PBE predicts that Ti2Ni2GeSi3 (Pm) (+1% uniaxial strain along [100]) has a density of states within about 0.2 eV of the Fermi level of 0.624 states/eV per atom, an energy relative to the unstrained cell of 0.620 meV/atom and a uniaxial stress, positive in tension of 1.636 GPa.
PBE gives ordered Hg0.5Cd0.5Te (Ima2) an energy relative to the P-4m2 order of -0.386 meV/atom.
r2SCAN predicts that Sr2MnO4 (strontium manganese oxide) (I4/mmm) (+2% uniaxial strain along [110]) has a mean transverse strain of -0.423 %.
Stillinger-Weber (force field) predicts that Cd5SSe2Te2 (R3m) (remark: without LO-TO splitting) has a top optical phonon of 345 cm-1.
PBE predicts that hcp Ti has a lattice constant a of 2.934 Å, a lattice constant c of 4.641 Å, a density of 4.595 g/cm³ and a mean distance to the nearest neighbour of 2.873 Å. Experimentally, it has a = 2.95, c = 4.71 Å (hcp) and a density of 4.5 g/cm³ (298 K).
PET-OMAD-S (machine-learned potential) predicts that CdHgSTe (R3m) has a shear modulus (Hill average) of 12.69 GPa, a Young's modulus (Hill average) of 34.87 GPa, an elastic constant C11 of 67.71 GPa, an elastic constant C12 of 34.97 GPa, an elastic constant C13 of 31.79 GPa and an elastic constant C33 of 81.28 GPa.
HSE06 predicts that a two-dimensional structure of ordered Mo0.5W0.5Se2 (remark: doubtful: the k-points may have missed a band edge, or a crossing of bands) has an ionization energy of 5.50 eV.
LDA predicts that HMnO2 (P2_1/c) (-1.5% uniaxial strain along [100]) has a net moment of 0.50 μB/atom.
SevenNet-0 (machine-learned potential) gives intermetallic MgIn3 (Cmmm) (remark: doubtful: it relaxed to a cell whose proportions differ from the given one's by over 8%) a bulk modulus of 38 GPa.
PBEsol gives HfTi2O6 (hafnium titanium oxide) (C2) a calculated band gap of 3.80 eV.
PBE predicts that NiPt (P-6m2) has a density of states at the Fermi level of 1.701 states/eV per atom, a spin polarisation near the Fermi level of -75.87 % and a largest spin moment on one atom of 0.811 μB. When Ni0.5Pt0.5 (alloy, Fm-3m) is measured, the ordered moment is 0.28 μB (for Ni, magnetic diffuse neutron scattering).
PBE+SOC predicts that intermetallic CuSn4 (Ccce) (-3% uniaxial strain along [010], other dimensions held) (remark: doubtful) has a density of states within about 0.2 eV of the Fermi level of 0.445 states/eV per atom.
LDA gives Cd2AsBr (P3m1) a volume of 28.7 Å³/atom.
r2SCAN predicts that HgMgSeTe (P4/mmm) has a density of states within about 0.2 eV of the Fermi level of 0.232 states/eV per atom and a mean Fermi velocity of 7.717 10⁵ m/s.
PBEsol predicts that InGa2P3 (indium gallium phosphide) (P3m1) (+1% biaxial strain in the (0001) plane) has a hole mass (harmonic mean over directions) of 0.183 m_e, an energy relative to the unstrained cell of 2.092 meV/atom and a mean in-plane stress, positive in tension of 1.608 GPa.
PBEsol gives Ca3P2 (calcium phosphide) (P-3m1) (-2% uniaxial strain along [11-20]) a mean electron mass of 0.69 m_e.
SevenNet-0 (machine-learned potential) predicts that Sr2PbZrO6 (strontium lead zirconium oxide) (P4/mmm) has an energy of formation of -2.43 eV/atom.
PBEsol predicts that ordered Mg0.5Zn0.5O (Cm) has a volume of 11.8 Å³/atom.
PBE gives ordered W0.5Mo0.5N (P-3m1) (+1% biaxial strain in the (11-20) plane) a volume of 10.3 Å³/atom.
r2SCAN gives YInAlGaO6 (R3) a mean electron mass of 0.36 m_e.
r2SCAN gives intermetallic TaMoPt2 (Pmm2) a calculated band gap of 0.00 eV.
PBE predicts that ordered MnS0.5Te0.5 (P2_1/m) (-0.8% uniaxial strain along [001]) has a volume of 20.0 Å³/atom.
PBEsol gives rock-salt LaN (Fm-3m) an energy of formation of -1.40 eV/atom. Measurements on it find a formation enthalpy of -72 kcal/mol (NaCl type).
GW (G0W0@PBEsol) predicts that cubic CsO4Cl (F-43m) has a calculated band gap of 8.63 eV.